Simulation summary

W substituting for Ti in TiMoN2 (space group P-6m2) (1 in 9) was studied in PBEsol, where its a-axis lattice constant equals 2.871 Å, its unit-cell edge length c equals 5.363 Å, its average nearest-neighbor distance at the 6-coordinate dopant site equals 2.120 Å and its ΔV_atom/V_atom equals 0.422 %.
Within PBEsol, niobium monophosphide (NbP) (space group I41md) is found to have an a-axis lattice constant of 3.322 Å, a unit-cell edge length c of 11.27 Å, a volumetric mass density of 6.612 g cm⁻³, an average nearest-neighbor distance of 2.518 Å and a mean Nb–neighbor distance (6 nearest neighbors) of 2.523 Å. As measured, NbP (I41md) has a = 3.331, c = 11.365 Å and a density of 6.48 g/cm³ (β).